First-principles data

[PBE] orthorhombic Si₂CN₄ (100) [Aea2, #41], 5.5 Å thick: EA = 2.9 eV
[LDA] monoclinic Ge₃Si₃N₈ [C2, #5], gallium dopant on a silicon site (Ga_Si) (site 2 of 2), 1 out of 6: substitutional energy = 2.9 eV
[PBEsol] rhombohedral RuPdSi₄ (112̄0) [R3̄m, #166], 8.0 Å thick (remark: doubtful: the cells may differ in a second way, such as a distortion that only some of them made, so their differences needn't come from the stated change): electron work function = 4.8 eV
[PBE+D3(BJ)] alpha-PtO₂ [P3̄m1, #164]: lattice parameter along the a axis = 3.141 Å, lattice constant c = 4.153 Å, density ρ = 10.62 g/cm³, average nearest-neighbour interatomic distance = 2.041 Å, avg. interlayer spacing = 4.153 Å [observed: a = 3.1, c = 4.16 Å (powder), density = 10.2 g/cm³]